Compound  Space group  Case  Method  Remark  Result  expt.
magnesium germanium nitride  #156  external pressure of 12 GPa  GW (G0W0@PBE)  -  calculated minimum direct band gap 1.905 eV  MgGeN2 (Pna21): band gap = 4.28 eV (film, optical transmittance)
TaMoC2  #166  -  PET-OMat-S (machine-learned potential)  -  volume 10.8 Å³ per atom  -
β-ZrPt  -  -  MACE-MPA-0 (machine-learned potential)  without LO-TO splitting  top zone-centre optical mode 88 cm^-1  -
Ca6As2Cl3Br3  #99  -  PET-OMAD-S (machine-learned potential)  -  volume 27.5 Å³ per atom  -
TaCrCN  #25  external pressure of 4 GPa  DFT-PBE  doubtful  unit-cell edge length a 2.762 Å; b-axis length 2.858 Å; c-axis lattice parameter 4.885 Å; mass per unit volume 11.15 g/cc; average nearest-neighbor distance ⟨d_NN⟩ 2.123 Å; avg. NN distance at the Cr site (6 neighbors) 2.114 Å  -
VMnAl2B2  #38  -  DFT-PBEsol  -  volume 10.3 Å³ per atom  -
InAlO3  #12  constrained to the InGaO3 lattice  DFT-PBEsol  -  average nearest-neighbor distance ⟨d_NN⟩ 1.958 Å; avg. NN distance at the Al site (6 neighbors) 2.006 Å  -
WSn3S7Se  #156  -  DFT-PBEsol  -  calculated band-gap energy 0.00 eV  -
Nb4AsP3  #5  -2% equibiaxial strain in (001)  DFT (LDA)  -  largest Nb–ligand distance in the first coordination shell 2.557 Å; strain perpendicular to the (001) plane 0.851 %  -
W5Mo  #65  -1% uniaxial deformation along [100]  DFT-PBE  -  strain energy 1.871 meV atom⁻¹; tension-positive uniaxial stress -3.953 GPa  -
MnFe2Ni9  #123  -  DFT-PBEsol  -  density of states within about 0.4 eV of the Fermi energy 0.848 states/eV per atom; spin polarization ratio near the Fermi energy -36.06 %; maximum atom-resolved spin moment 3.184 Bohr magnetons  -
MgZnO2  #166  -  rigid-ion Morse (force field)  -  E − E(Pm) -95.69 meV atom⁻¹  -
TiCrN2  #166  external pressure of 3 GPa  MACE-MPA-0 (machine-learned potential)  -  volume 8.8 Å³ per atom  -
BFO  #160  -  DFT-PBEsol  -  unit-cell edge length a 5.438 Å; c-axis lattice parameter 6.898 Å; mass per unit volume 8.823 g/cc; average nearest-neighbor distance ⟨d_NN⟩ 1.989 Å  BiFeO3 (rhombohedral R3c): density = 8.33 g/cm³ (powder, X-ray density, XRD Rietveld)
antifluorite Mg2Ge  Fm-3m  -  DFT-PBE  -  B_0 50 GPa  bulk modulus = 54.6 GPa (Voigt average from measured stiffnesses)
tungsten disulphide  -  two-dimensional (2D) nanosheet  MS2  -  ionization potential (IP) 5.83 eV  -
AlBNP  P3m1  +2% biaxial strain in the (0001) plane, other dimensions held  DFT (LDA)  -  lowest zone-centre optic mode frequency (negative when imaginary) 183.7 cm^-1  -
Ta2SiC  #123  -  PET-OMAD-S (machine-learned potential)  -  lowest zone-centre optic mode frequency (negative when imaginary) -109.7 cm^-1  -
GeSiO4  I-4  -3% biaxial strain in the (001) plane  DFT-PBEsol  -  volume 14.8 Å³ per atom  -
Cu5As  #155  -  DFT-PBEsol  -  electronic DOS g(E_F) 0.336 states/eV per atom  -
Mo2S3Se  -  sheet  DFT (LDA)  doubtful  ionization potential (IP) 5.80 eV  -
ZrSn2Se6  -  two-dimensional (2D) nanosheet  DFT-PBE  -  formation energy from the elements -0.63 eV/atom  -
Sr2HfTiO6  #38  -  DFT-PBEsol  -  lowest zone-centre optic mode frequency (negative when imaginary) 72.89 cm^-1  -
ZrSi2N4  #6  constrained to the GeSi2N4 lattice  PBE0@PBE  -  calculated band-gap energy 3.44 eV  -
LiHg  #166  -  DFT-PBE  -  density of states within about 0.2 eV of the Fermi energy 0.318 states/eV per atom  -
hafnium orthosilicate  #115  -  DFT-PBE  doubtful  c-axis lattice parameter 5.671 Å  -
indium(III) arsenide  #63  -  MACE-MPA-0 (machine-learned potential)  doubtful  formation energy from the elements -0.06 eV/atom  InAs (F-43m): formation enthalpy = -58.6 kJ/mol, or -0.304 eV/atom (298 K)
copper antimony disulphide  #156  -  DFT (r2SCAN)  doubtful: it includes the strain energy of another functional's geometry  formation energy from the elements -0.06 eV/atom  CuSbS2 (Pnma): formation enthalpy = -119 kJ/mol (298 K, EMF)
SnGe7  #25  -  DFT (LDA)  -  volume 23.2 Å³ per atom  -
tetragonal barium acetylide  -  -  PET-OMAD-S (machine-learned potential)  -  volume 22.3 Å³ per atom  -
silicon dioxide  #198  -  rigid-ion Morse (force field)  -  volume 14.2 Å³ per atom  volume = 15.29 Å³/atom (diffraction)
Ba2PbTiO6  #25  -3.6% uniaxial deformation along [100]  DFT (r2SCAN)  -  volume 14.3 Å³ per atom  -